Computed values

With optB88-vdW, we obtain for D024 TiNi3 a length of lattice vector a of 5.094 Å and a unit-cell edge length c of 8.312 Å. In the lab, TiNi3 (P63/mmc) shows a = 5.106, c = 8.307 Å (eta, hexagonal).
Calculations on cubic Laves phase YIr2 with optB86b-vdW yield a length of lattice vector a of 7.537 Å. In the lab, it shows a = 7.524 Å (C15 Cu2Mg type).
Calculations on zinc-blende AlP (F-43m) with r2SCAN yield a length of lattice vector a of 5.479 Å. In the lab, it shows a = 5.46 Å (cubic).
Calculations on cubic Laves phase ZrFe2 with optB86b-vdW yield a length of lattice vector a of 6.970 Å. When it is measured, a = 7.064 Å (polycrystal, X-ray diffraction at room temperature).